DFT results

DFT (LDA) gives a (110)-oriented zinc-blende ZnSe surface (9.8 Å thick) a theoretical lowest direct band-gap energy E_dir of 1.770 eV. In experiments on bulk ZnSe (F-43m), the band gap is 2.69 eV (bulk, UV-Vis absorption).
HSE06@PBE gives the (110) surface of SiO2 [C2221] (4.3 Å film) a theoretical lowest direct band-gap energy E_dir of 7.466 eV. When bulk SiO2 (P42/mnm) is measured, the optical gap is 8.75 eV (single crystal, 290 K, optical absorption threshold).
PBE+U predicts that the (110) surface of Cu4OS [P-43m] (9.6 Å film) has a theoretical lowest direct band-gap energy E_dir of 0.359 eV.
HSE06@PBE predicts that a (101̄0)-oriented hexagonal MgCd₂Se₃ surface [P6₃mc, #186] (3.8 Å thick) has a theoretical lowest direct band-gap energy E_dir of 2.836 eV.
PBEsol+D3 gives a sheet of InGaSe2 [P3m1] (2 layers) a theoretical lowest direct band-gap energy E_dir of 1.037 eV.
DFT-PBEsol predicts that a (100)-oriented tetragonal Bi₂O₂Se surface [I4/mmm, #139] (7.7 Å thick) has a theoretical lowest direct band-gap energy E_dir of 1.559 eV.
HSE03 predicts that a (100)-oriented orthorhombic Ga₂PSb surface [Pmn2₁, #31] (8.3 Å thick) has a theoretical lowest direct band-gap energy E_dir of 2.036 eV.
DFT-PBEsol predicts that a (112̄0)-oriented rhombohedral CdGePAs surface [R3m, #160] (8.2 Å thick) has a theoretical lowest direct band-gap energy E_dir of 0.607 eV.
DFT-PBE predicts that a (001) surface slab of CsCl (approximately 11 Å thick, with Ag on the outermost Cs sites) has a theoretical lowest direct band-gap energy E_dir of 1.403 eV.
HSE06@PBE predicts that a (010)-oriented monoclinic Ga₄AlAs₅ surface [Cm, #8] (6.0 Å thick) has a theoretical lowest direct band-gap energy E_dir of 1.316 eV. In the lab, Al0.2Ga0.8As (alloy, F-43m) shows a band gap of 1.76 eV (film, low temperature, -400 mV bias, photocurrent onset).
HSE06@PBE gives the (100) surface of SnSiO4 [Pmn21] (9.0 Å film) a theoretical lowest direct band-gap energy E_dir of 1.960 eV.
PBE0@PBE gives a (010)-oriented orthorhombic InAlN₂ surface [Pmc2₁, #26] (17.4 Å thick) a theoretical lowest direct band-gap energy E_dir of 2.792 eV. Experiment gives Al0.5In0.5N (alloy, wurtzite, P63mc) an optical gap of 2.56 eV (film, sputtered on sapphire, degenerate n-type 10^20-10^21 cm-3, Burstein-Moss shifted).
PBEsol+D3(BJ) gives a (100)-oriented tetragonal GaAl₄P₅ surface [I4̄, #82] (8.7 Å thick) a theoretical lowest direct band-gap energy E_dir of 0.976 eV.
DFT-HSE06 predicts that TiO2(B) [C2/m] has a theoretical lowest direct band-gap energy E_dir of 4.591 eV. Measurements on TiO2 (anatase, I41/amd) find a smallest direct gap of 3.98 eV (experiment quoted from earlier work).
AM05 predicts that monoclinic AlB₂N₃ [Cm, #8] has a theoretical lowest direct band-gap energy E_dir of 3.215 eV.
DFT-PBE predicts that rhombohedral InAl₄P₃As₂ [R3m, #160] has a theoretical lowest direct band-gap energy E_dir of 1.672 eV.
DFT-HSE06 gives a sheet of In2SeS [P-3m1] (3 layers) a theoretical lowest direct band-gap energy E_dir of 1.792 eV.
DFT-HSE06 predicts that a two-dimensional (2D) nanosheet of hexagonal BAs [P6₃/mmc, #194] (4-layer stack) has a theoretical lowest direct band-gap energy E_dir of 0.313 eV. Experimentally, bulk BAs (F-43m) has a smallest direct gap of 4.12 eV (298 K, ellipsometry).
PBE0@PBE gives a (112̄0)-oriented rhombohedral MgZnO₂ surface [R3̄m, #166] (4.6 Å thick) a theoretical lowest direct band-gap energy E_dir of 2.639 eV. Experimentally, MgZnO2 (alloy, P63mc) has a band gap of 4.5 eV (film).
DFT-PBEsol predicts that the (001) surface of BiPO4 [Cmcm] (3.6 Å film) has a theoretical lowest direct band-gap energy E_dir of 3.089 eV.
DFT-PBE predicts that a (112̄0)-oriented trigonal GaAl₂P₃ surface [P3m1, #156] (5.8 Å thick) has a theoretical lowest direct band-gap energy E_dir of 0.567 eV.
LAK predicts that the (100) surface of Y2Si3N4O3 [P-421m] (7.6 Å film) has a theoretical lowest direct band-gap energy E_dir of 1.855 eV.
HSEsol gives a (112̄0)-oriented rhombohedral In₅P₂AsSb₂ surface [R3m, #160] (4.4 Å thick) a theoretical lowest direct band-gap energy E_dir of 2.215 eV.
r2SCAN+rVV10 predicts that monoclinic TaVO₅ [P2₁/m, #11] has a theoretical lowest direct band-gap energy E_dir of 2.109 eV.
DFT-HSE06 predicts that a sheet of PbSnS2 [P21/m] (3 layers) (remark: doubtful: the cells may differ in a second way, such as a distortion that only some of them made, so their differences needn't come from the stated change) has a theoretical lowest direct band-gap energy E_dir of 1.717 eV.
HSE06@PBE gives Au2O3 [Fdd2] a theoretical lowest direct band-gap energy E_dir of 2.774 eV.
HSE06@PBE gives rhombohedral MoSTe [R3m, #160] a theoretical lowest direct band-gap energy E_dir of 1.831 eV.
HSEsol gives a sheet of BiTeI [P3m1] (2 layers) a theoretical lowest direct band-gap energy E_dir of 1.804 eV. As measured, bulk BiTeI (P-3m1) has a band gap of 0.38 eV.
DFT-HSE06 predicts that a (112̄0)-oriented rhombohedral InAlPAs surface [R3m, #160] (4.1 Å thick) has a theoretical lowest direct band-gap energy E_dir of 2.735 eV.
PBE0@PBE gives a sheet of MoSeTe [P-3m1] (2 layers) a theoretical lowest direct band-gap energy E_dir of 2.598 eV.
PBE+D3(BJ) gives a two-dimensional (2D) nanosheet of monoclinic SO₆I₂ [C2/c, #15] (2-layer stack) a theoretical lowest direct band-gap energy E_dir of 2.121 eV.
PBE0@PBE predicts that a (010)-oriented monoclinic In₂AlGaP₄ surface [Cm, #8] (10.1 Å thick) has a theoretical lowest direct band-gap energy E_dir of 2.805 eV.